DFT results

crystal & space group & lab value & method & volume per atom [Å3/atom] \\
\hline
Ni$_8$Cu$_3$ZnGa$_2$Ge$_5$ & Amm2, orthorhombic & - & r²SCAN & 13 \\
LiCa$_2$Mg$_{12}$Ni$_4$AlO$_{20}$ & Cm, monoclinic & - & r2SCAN+U+rVV10 & 9 \\
ZrNi$_2$Si$_2$ & I4/mmm, tetragonal & volume = 13.61 Å³/atom (diffraction) & r²SCAN & 14 \\
Rb$_2$GdScO$_4$ & P2/m, monoclinic & - & HSE06 & 16 \\